hybrid DFT (HSE06) gives scandium vanadate (space group P-1) a theoretical band gap Eg of 3.8 eV. As measured, ScVO4 (I41/amd) has an optical gap of 3.49 eV (77 K, lowest band of the luminescence excitation spectrum). DFT (r2SCAN) predicts that Ge2IrY3 (space group Pnma) has a largest local moment of 0.05 μ_B, a magnetization of 0.03 T, a magnitude of the spin polarisation of the Fermi-level density of states of 44 % and an energy change from FM to the most stable non-FM ordering of 4 meV per magnetic atom. DFT (r2SCAN) predicts that Fe7InS32Sc15Sr (space group Cm) has a cell volume per atom of 21 Å3/atom. DFT (r2SCAN) gives C3WZr2 (space group C2/m) a ρ of 9.32 g/cc, an E_hull (compound itself excluded from the hull) of 78 meV/atom, a cohesive energy of 7.68 eV/atom and a N(EF) of 0.29 per eV per atom.